formula  space group  case  expt.  method  remark  result
InAg2Sb  P4/mmm  -  -  AM05  doubtful: it includes the strain energy of another functional's geometry  energy of formation 0.17 eV/atom
BaPdS2  Cmcm  ε_biax = -3% in the (001) plane  -  r²SCAN  -  mean electron mass 0.59 m_e
Rb5CuBiP  R3m  -  -  r²SCAN  -  volume 37.4 Å³/atom
IrAgZnGa  F-43m  using the IrRhZnGa cell parameters  -  SCAN+rVV10  -  calculated band gap 0.00 eV
Hg3Be2Se4Te  Imm2  -  -  PET-OMAD-S (machine-learned potential)  -  lowest optical phonon at the zone centre (negative if imaginary) 14.71 cm⁻¹
K2Fe2AlGaH12  C2  +3% biaxial strain in the (001) plane  -  GGA-PBEsol  -  calculated band gap 1.38 eV
C22H12N2O2S  P-1  at p = 2 GPa  -  HSE06+D3(BJ)  -  calculated band gap 1.40 eV
rock-salt InN  -  ε_biax = -1.6% in the (001) plane  InN (F-43m): highest zone-centre phonon = 457 cm⁻¹ (film, Raman scattering)  WC  without LO-TO splitting  top optical phonon 342 cm-1